{"formula": "NiCoFe", "sg": "#156", "xc": "SevenNet-0 (machine-learned potential)", "remark": "without LO-TO splitting", "top zone-centre optical mode [cm⁻¹]": 252}
{"formula": "In4GaP5", "sg": "R3m", "xc": "DFT-PBEsol", "remark": "without LO-TO splitting", "top zone-centre optical mode [cm⁻¹]": 357}
{"formula": "AlInCTe", "sg": "#160", "xc": "MACE-MPA-0 (machine-learned potential)", "remark": "doubtful: it relaxed to a cell whose proportions differ from the given one's by over 8%; without LO-TO splitting", "top zone-centre optical mode [cm⁻¹]": 531}
{"formula": "VGaC2", "sg": "#186", "xc": "DFT-PBE", "remark": "without LO-TO splitting", "top zone-centre optical mode [cm⁻¹]": 857}
{"formula": "Mo5W2", "sg": "#12", "xc": "EAM (force field)", "remark": "without LO-TO splitting", "top zone-centre optical mode [cm⁻¹]": 265}
{"formula": "Pd2PtFe3", "sg": "#123", "xc": "PET-OMat-S (machine-learned potential)", "remark": "without LO-TO splitting", "top zone-centre optical mode [cm⁻¹]": 241}
{"formula": "InBP2", "sg": "#160", "xc": "DFT-PBEsol", "remark": "without LO-TO splitting", "top zone-centre optical mode [cm⁻¹]": 720}
{"formula": "Cu2InSb", "sg": "#187", "xc": "PET-OMat-S (machine-learned potential)", "remark": "without LO-TO splitting", "top zone-centre optical mode [cm⁻¹]": 222}
{"formula": "BiSbSe2Te", "sg": "#10", "observed": "BiSbSe2Te (alloy, R-3m): highest zone-centre phonon 186.6 cm⁻¹ (5 K, Raman)", "xc": "PET-OMat-S+D3(BJ) (machine-learned potential)", "remark": "without LO-TO splitting", "top zone-centre optical mode [cm⁻¹]": 175}
{"formula": "Cd2BeMg2Te5", "sg": "#160", "xc": "PET-OMat-S (machine-learned potential)", "remark": "without LO-TO splitting", "top zone-centre optical mode [cm⁻¹]": 450}
{"formula": "ordered AlP0.2As0.8", "sg": "#44", "xc": "DFT-PBEsol", "remark": "without LO-TO splitting", "top zone-centre optical mode [cm⁻¹]": 420}
{"formula": "Al2AsSb", "sg": "R3m", "xc": "MACE-MPA-0 (machine-learned potential)", "remark": "without LO-TO splitting", "top zone-centre optical mode [cm⁻¹]": 332}
{"formula": "RuLi2Sb2", "sg": "#63", "xc": "PET-OMAD-S (machine-learned potential)", "remark": "without LO-TO splitting", "top zone-centre optical mode [cm⁻¹]": 327}
{"formula": "β-indium(II) selenide", "case": "ultrathin sheet, 2-layer-thick film", "xc": "PBE+D3(BJ)", "remark": "without LO-TO splitting", "top zone-centre optical mode [cm⁻¹]": 226}
{"formula": "Sn2ZrHfS8", "sg": "#6", "xc": "SevenNet-0+D3(BJ) (machine-learned potential)", "remark": "without LO-TO splitting", "top zone-centre optical mode [cm⁻¹]": 323}
{"formula": "Al2NP", "sg": "#156", "xc": "MACE-MPA-0 (machine-learned potential)", "remark": "without LO-TO splitting", "top zone-centre optical mode [cm⁻¹]": 642}
{"formula": "SnGeSiN4", "sg": "#11", "xc": "DFT-PBEsol", "remark": "without LO-TO splitting", "top zone-centre optical mode [cm⁻¹]": 960}
{"formula": "Ga5P2As2Sb", "sg": "#160", "xc": "PET-MAD-S 1.6+D3(BJ) (machine-learned potential)", "remark": "without LO-TO splitting", "top zone-centre optical mode [cm⁻¹]": 377}
{"formula": "InZnScO4", "sg": "#160", "xc": "DFT-PBEsol", "remark": "without LO-TO splitting", "top zone-centre optical mode [cm⁻¹]": 626}
{"formula": "boron nitride", "sg": "#187", "case": "ultrathin sheet, 2-layer-thick film", "xc": "rev-vdW-DF2", "remark": "without LO-TO splitting", "top zone-centre optical mode [cm⁻¹]": 1344}
{"formula": "PtCo2Fe", "sg": "#47", "xc": "MACE-MPA-0 (machine-learned potential)", "remark": "without LO-TO splitting", "top zone-centre optical mode [cm⁻¹]": 204}
{"formula": "AlNiCo", "sg": "#156", "xc": "DFT-PBE", "remark": "without LO-TO splitting", "top zone-centre optical mode [cm⁻¹]": 343}
{"formula": "MnFe3", "sg": "R-3m", "xc": "PET-OMat-S (machine-learned potential)", "remark": "without LO-TO splitting", "top zone-centre optical mode [cm⁻¹]": 238}
{"formula": "Ni2FeMn", "sg": "#119", "xc": "MEAM (force field)", "remark": "without LO-TO splitting", "top zone-centre optical mode [cm⁻¹]": 267}
{"formula": "MoNbSe4", "sg": "#59", "xc": "PBE+D3(BJ)", "remark": "without LO-TO splitting", "top zone-centre optical mode [cm⁻¹]": 323}
{"formula": "CuCoTi2Sb2", "sg": "#160", "xc": "MACE-MPA-0 (machine-learned potential)", "remark": "without LO-TO splitting", "top zone-centre optical mode [cm⁻¹]": 238}
{"formula": "NbTaCN", "sg": "#8", "xc": "PET-MAD-S 1.6 (machine-learned potential)", "remark": "without LO-TO splitting", "top zone-centre optical mode [cm⁻¹]": 610}
{"formula": "TaPb2YO6", "sg": "#38", "xc": "DFT-PBE", "remark": "without LO-TO splitting", "top zone-centre optical mode [cm⁻¹]": 768}
{"formula": "In2PBr", "sg": "#31", "xc": "PBEsol+D3(BJ)", "remark": "without LO-TO splitting", "top zone-centre optical mode [cm⁻¹]": 321}
{"formula": "AlMo3", "sg": "#71", "xc": "EAM (force field)", "remark": "without LO-TO splitting", "top zone-centre optical mode [cm⁻¹]": 315}
{"formula": "Sc2CaCO2", "sg": "#139", "xc": "SevenNet-0 (machine-learned potential)", "remark": "without LO-TO splitting", "top zone-centre optical mode [cm⁻¹]": 640}
{"formula": "AlIn2Cu3O6", "sg": "#12", "xc": "DFT-PBEsol", "remark": "without LO-TO splitting", "top zone-centre optical mode [cm⁻¹]": 726}